DFT results

Formula	Symmetry	Case	Method	Remark	Result	observed
monoclinic NbRb2CsSe3Te	Cm	under uniaxial strain of +1% in the [010] direction	hybrid DFT (HSE06)	-	lattice constant a 9.095 Å; lattice constant b 10.98 Å; lattice constant c 7.771 Å; density 3.861 g/cm³; mean distance to the nearest neighbour 2.831 Å; shortest distance from Rb to its first shell of neighbours 3.404 Å	-
rhombohedral ordered In0.2Ga0.6Al0.2Sb	R3m	+2% isotropic strain within the (0001) plane	DFT (r2SCAN)	-	lattice constant a 4.492 Å; lattice constant c 53.47 Å; density 5.117 g/cm³; mean distance to the nearest neighbour 2.683 Å; shortest distance from Al to its first shell of neighbours 2.678 Å; longest distance from Al to its first shell of neighbours 2.722 Å	-
hexagonal AuTi4C2Sb	P-6m2	-	DFT (r2SCAN)	-	lattice constant a 3.147 Å; lattice constant c 13.40 Å; density 7.718 g/cm³; mean distance to the nearest neighbour 2.322 Å	-
orthorhombic Zn2BaO3	Immm	-	DFT (r2SCAN)	-	lattice constant a 3.531 Å; lattice constant b 4.310 Å; lattice constant c 10.47 Å; density 6.588 g/cm³; mean distance to the nearest neighbour 2.131 Å; mean distance from Zn to its 5 nearest neighbours 2.078 Å	-
cotunnite-type PbBr2	Pnma	at 6 GPa	DFT (r2SCAN)	-	lattice constant a 7.595 Å; lattice constant b 4.599 Å; lattice constant c 9.200 Å; density 7.585 g/cm³; mean distance to the nearest neighbour 2.986 Å; shortest distance from Pb to its first shell of neighbours 2.965 Å	PbBr2 (Pnma): a = 8.059, b = 4.732, c = 9.54 Å (diffraction, on the paper's own axes); PbBr2 (Pnma) at ambient pressure: density = 6.66 g/cm³ (given as specific gravity)
orthorhombic Ag2LaSi2	Fmmm	-	DFT (r2SCAN)	-	lattice constant a 6.083 Å; lattice constant b 6.105 Å; lattice constant c 10.65 Å; density 6.899 g/cm³; mean distance to the nearest neighbour 2.637 Å; mean distance from Ag to its 4 nearest neighbours 2.621 Å	-
tetragonal PtNb	P4/mmm	-	DFT (r2SCAN)	-	lattice constant a 2.803 Å; lattice constant c 4.111 Å; density 14.81 g/cm³; mean distance to the nearest neighbour 2.803 Å; mean distance from Nb to its 12 nearest neighbours 2.838 Å	-
tetragonal In2CdGeAs4	I-42m	-	DFT (PBEsol)	-	lattice constant a 6.019 Å; lattice constant c 11.73 Å; density 5.581 g/cm³; mean distance to the nearest neighbour 2.518 Å; mean distance from As to its 4 nearest neighbours 2.587 Å	-
tetragonal Pd4Nb	I4/m	-	DFT (r2SCAN)	-	lattice constant a 6.295 Å; lattice constant c 3.848 Å; density 11.29 g/cm³; mean distance to the nearest neighbour 2.754 Å	-
trigonal ordered Ba0.5Sr0.5CaOTe	P3m1	+1.2% isotropic strain within the (0001) plane	DFT (r2SCAN)	-	lattice constant a 4.492 Å; lattice constant c 13.72 Å; density 4.101 g/cm³; mean distance to the nearest neighbour 2.487 Å; shortest distance from Te to its first shell of neighbours 3.001 Å; longest distance from Te to its first shell of neighbours 3.002 Å	-
orthorhombic PtNO2F6	Cmmm	-	r²SCAN+D3(BJ)	doubtful: two programs disagree under rVV10	lattice constant a 6.662 Å	-
monoclinic wolframite-type copper(II) tungstate	P2/c	-	hybrid DFT (HSE06)	not the ground state	lattice constant a 4.732 Å; density 7.844 g/cm³; mean distance to the nearest neighbour 1.851 Å; β of the conventional cell 95.88 °	CuWO4 (distorted wolframite, P-1): density = 7.79 g/cm³ (single crystal, X-ray density, X-ray diffraction)
hexagonal barium monoaluminate	P6322	-	hybrid DFT (HSE06)	-	lattice constant a 5.209 Å; lattice constant c 8.887 Å; density 4.060 g/cm³; mean distance to the nearest neighbour 1.909 Å; shortest distance from O to its first shell of neighbours 1.741 Å; longest distance from O to its first shell of neighbours 1.751 Å	a = 5.22, c = 8.78 Å (H2_8); BaAl2O4 (P63): density = 3.99 g/cm³
m-zirconium dioxide	-	-	DFT (r2SCAN)	-	lattice constant a 5.154 Å; lattice constant b 5.227 Å; lattice constant c 5.330 Å; density 5.779 g/cm³; mean distance to the nearest neighbour 2.088 Å; β of the conventional cell 99.41 °	a = 5.145, b = 5.208 Å (monoclinic (baddeleyite), on the paper's own axes), density = 5.7 g/cm³ (monoclinic, given as specific gravity)
monoclinic Al2InN2P	Cm	-	DFT (r2SCAN)	-	lattice constant a 6.037 Å; lattice constant b 3.479 Å; lattice constant c 8.707 Å; density 4.136 g/cm³; mean distance to the nearest neighbour 2.049 Å; mean distance from In to its 4 nearest neighbours 2.162 Å	-
low-pressure magnesium boron nitride	-	-	DFT (r2SCAN)	-	lattice constant a 3.535 Å; lattice constant c 16.00 Å; density 2.411 g/cm³; mean distance to the nearest neighbour 1.739 Å; shortest distance from N to its first shell of neighbours 1.339 Å; longest distance from N to its first shell of neighbours 2.041 Å	a = 3.545, c = 16.035 Å (diffraction), density = 2.39 g/cm³ (hexagonal, Mg3BN3(I), low-pressure phase)
Nb3CuAu2Zn6	Cmmm	-	DFT (r2SCAN)	-	lattice constant a 4.013 Å; lattice constant b 12.06 Å; lattice constant c 7.578 Å; density 10.22 g/cm³; mean distance to the nearest neighbour 2.696 Å; shortest distance from Cu to its first shell of neighbours 2.668 Å	-
trigonal ordered Mg0.25Hg0.5Zn0.25Te	P3m1	-	hybrid DFT (HSE06)	-	lattice constant a 4.544 Å; lattice constant c 14.94 Å; density 6.226 g/cm³; mean distance to the nearest neighbour 2.767 Å; shortest distance from Te to its first shell of neighbours 2.675 Å; longest distance from Te to its first shell of neighbours 2.836 Å	-
tetragonal In4AuCuSc6	I4/mmm	-	DFT (r2SCAN)	-	lattice constant a 4.718 Å; lattice constant c 22.66 Å; density 6.515 g/cm³; mean distance to the nearest neighbour 2.982 Å; shortest distance from Sc to its first shell of neighbours 2.868 Å; longest distance from Sc to its first shell of neighbours 3.336 Å	-
rhombohedral NiCaF6	R-3	-	DFT (r2SCAN)	-	lattice constant a 5.031 Å; lattice constant c 13.99 Å; density 3.457 g/cm³; mean distance to the nearest neighbour 1.836 Å; shortest distance from Ni to its first shell of neighbours 1.773 Å; longest distance from Ni to its first shell of neighbours 1.773 Å	-
tetragonal ThHfCl8	I-4m2	+1% isotropic strain within the (110) plane	DFT (r2SCAN)	-	lattice constant a 8.241 Å; lattice constant c 7.526 Å; density 4.512 g/cm³; mean distance to the nearest neighbour 2.597 Å; shortest distance from Hf to its first shell of neighbours 2.505 Å; longest distance from Hf to its first shell of neighbours 2.783 Å	-
rhombohedral aluminium carbide	-	-	DFT (r2SCAN)	-	lattice constant a 3.334 Å; lattice constant c 24.93 Å; density 2.988 g/cm³; mean distance to the nearest neighbour 1.961 Å; shortest distance from C to its first shell of neighbours 1.914 Å; longest distance from C to its first shell of neighbours 2.166 Å	a = 3.33, c = 24.89 Å (9R, X-ray diffraction), density = 2.95 g/cm³ (hexagonal, 298 K)
cubic InIrFeHf	F-43m	-	DFT (r2SCAN)	-	lattice constant a 6.343 Å; density 14.09 g/cm³; mean distance to the nearest neighbour 2.746 Å; shortest distance from Fe to its first shell of neighbours 2.746 Å; longest distance from Fe to its first shell of neighbours 2.746 Å	-
tetragonal Ga3CuAs2Se2	P-4m2	external pressure of 1.5 GPa	hybrid DFT (HSE06)	-	lattice constant a 3.963 Å; lattice constant c 11.26 Å; density 5.452 g/cm³; mean distance to the nearest neighbour 2.424 Å; shortest distance from Ga to its first shell of neighbours 2.430 Å; longest distance from Ga to its first shell of neighbours 2.443 Å	-
rhombohedral ordered Mg0.4Cd0.6S	R3m	external pressure of 1 GPa	DFT (r2SCAN)	-	lattice constant a 4.075 Å; lattice constant c 49.87 Å; density 3.795 g/cm³; mean distance to the nearest neighbour 2.474 Å; shortest distance from Cd to its first shell of neighbours 2.518 Å; longest distance from Cd to its first shell of neighbours 2.534 Å	-
tetragonal Ca4GeP	P4/mmm	-	DFT (r2SCAN)	-	lattice constant a 4.947 Å; lattice constant c 6.969 Å; density 2.569 g/cm³; mean distance to the nearest neighbour 3.018 Å; mean distance from Ge to its 8 nearest neighbours 3.037 Å	-
orthorhombic AlGa2BP4	Amm2	-	DFT (r2SCAN)	-	lattice constant a 3.697 Å; lattice constant b 7.440 Å; lattice constant c 10.52 Å; density 3.456 g/cm³; mean distance to the nearest neighbour 2.180 Å	-
PbBrI	R-3m	-	HSE06+D3	-	lattice constant a 4.539 Å; lattice constant c 40.93 Å; density 5.649 g/cm³; mean distance to the nearest neighbour 3.146 Å; shortest distance from I to its first shell of neighbours 3.229 Å; longest distance from I to its first shell of neighbours 3.229 Å	-
Rh2ZnIn	P4/mmm	-	DFT (r2SCAN)	-	lattice constant a 3.105 Å; lattice constant c 6.155 Å; density 10.80 g/cm³; mean distance to the nearest neighbour 2.654 Å; shortest distance from In to its first shell of neighbours 2.739 Å; longest distance from In to its first shell of neighbours 3.105 Å	-
monoclinic Ni10PtFe	C2/m	under uniaxial strain of -1.6% in the [010] direction	DFT (r2SCAN)	-	lattice constant a 7.151 Å; lattice constant b 6.984 Å; lattice constant c 5.615 Å; density 10.47 g/cm³; mean distance to the nearest neighbour 2.456 Å; shortest distance from Pt to its first shell of neighbours 2.499 Å	-
orthorhombic RhW	Pmma	-1.2% isotropic strain within the (010) plane	DFT (r2SCAN)	-	lattice constant a 4.372 Å; lattice constant b 2.762 Å; lattice constant c 4.763 Å; density 16.56 g/cm³; mean distance to the nearest neighbour 2.685 Å; shortest distance from Rh to its first shell of neighbours 2.685 Å	-
trigonal lanthanum yttrium oxide	P-3m1	under uniaxial strain of -1% in the [0001] direction	DFT (r2SCAN)	-	lattice constant a 3.808 Å; lattice constant c 11.87 Å; density 6.148 g/cm³; mean distance to the nearest neighbour 2.345 Å; shortest distance from La to its first shell of neighbours 2.310 Å; longest distance from La to its first shell of neighbours 2.679 Å	-